Calculated properties

Task: estimate the PBEsol+SOC result for Au3 Ti1 (Pm3̄m, No. 221).
Answer: calculated energy band gap 0.00 eV

Q: What does RS-DDH give for rock-salt barium telluride (Fm3̄m, No. 225) (biaxially strained by +0.75% in the (001) plane)?
A: The calculated energy band gap is 2.58 eV.

Q: What does r2SCAN+SOC give for Nb4 Pt1 (C2/m, No. 12)?
A: The calculated energy band gap is 0.00 eV.

Q: What does HSE12s+SOC give for La4 O4 Pb3 Zr1 (I4mm, No. 107)?
A: The calculated energy band gap is 0.00 eV.

Q: What does HSE12s give for argon (P6₃/mmc, No. 194) (at p = 3 GPa)?
A: The calculated energy band gap is 10.98 eV.
In experiments on Ar (solid) at ambient pressure, the band gap is 14.2 eV (direct).

Q: What does r2SCANh give for ordered GaP₀.₆As₀.₄ (R3m, No. 160)?
A: The calculated energy band gap is 2.11 eV.
Experiment gives GaP0.6As0.4 (alloy, F-43m) a band gap of 2.1 eV (300 K).

Q: What does HSE06 give for ordered CdS₀.₈Se₀.₂ (Cm, No. 8) (uniaxial strain ε = +1.5% along [010])?
A: The calculated energy band gap is 1.92 eV.

Q: What does HSE06 give for W2IrPt (Pmmm)?
A: The calculated energy band gap is 0.00 eV.

Task: estimate the PBEsol result for BaGeSi (P-6m2).
Answer: calculated energy band gap 0.00 eV

Task: estimate the vdW-DF-C09 result for Ca1 Ge1 K2 O4 (I4̄, No. 82).
Answer: calculated energy band gap 3.45 eV

Q: What does HSE06 give for Ac2O3 (P-3m1) (at 16 GPa)?
A: The calculated energy band gap is 5.20 eV.

Task: estimate the DD-RSH-CAM result for Be1 Cd1 Ge1 O1 S3 (P1, No. 1) (biaxially strained by -1% in the (010) plane).
Answer: calculated energy band gap 3.57 eV

Task: estimate the LDA result for ordered Co₂AsPSe₀.₅S₁.₅ (P1, No. 1).
Answer: calculated energy band gap 0.90 eV

Task: estimate the HSE06+D3 result for BeSe (P4/nmm) (-0.5% uniaxial strain along [100]).
Answer: calculated energy band gap 3.57 eV
Experimentally, unstrained BeSe (F-43m) has a band gap of 4.2 eV.

Q: What does evGW0@r2SCAN give for Al2 Se1 Sn1 (I4̄2d, No. 122) (+3% (110) biaxial strain, out-of-plane dimension fixed)?
A: The calculated energy band gap is 1.37 eV.

Q: What does r2SCAN+D3(BJ) give for ordered AlSCl₀.₅Br₀.₅ (Cm, No. 8) (biaxially strained by +1.2% in the (010) plane)?
A: The calculated energy band gap is 3.85 eV.

Q: What does optB88-vdW give for Cs2KAc3Te6 (C2/m)?
A: The calculated energy band gap is 1.83 eV.

Task: estimate the HSE06 result for ordered In₀.₈Ga₀.₂Sb (Imm2, No. 44).
Answer: calculated energy band gap 0.28 eV
As measured, In0.8Ga0.2Sb (alloy, F-43m) has a band gap of 0.23 eV (polycrystal, 300 K, electrical and optical).

Task: estimate the r2SCAN+SOC result for GaIn4As4N (Imm2).
Answer: calculated energy band gap 0.00 eV

Task: estimate the HSE06 result for Al1 Hf4 N4 (I4/m, No. 87) (at p = 4 GPa).
Answer: calculated energy band gap 0.00 eV

Task: estimate the HSE06 result for Li1 Na2 O3 (Cm, No. 8).
Answer: calculated energy band gap 3.61 eV

Q: What does GW (G₀W₀@r2SCAN) give for Hf3 Pt1 S7 Te1 (R3m, No. 160)?
A: The calculated energy band gap is 1.19 eV.

Task: estimate the r2SCAN result for Ba3MgCd2O6 (C2).
Answer: calculated energy band gap 2.52 eV

Q: What does r2SCAN give for Cs1 Mg1 P1 (P4/nmm, No. 129)?
A: The calculated energy band gap is 1.68 eV.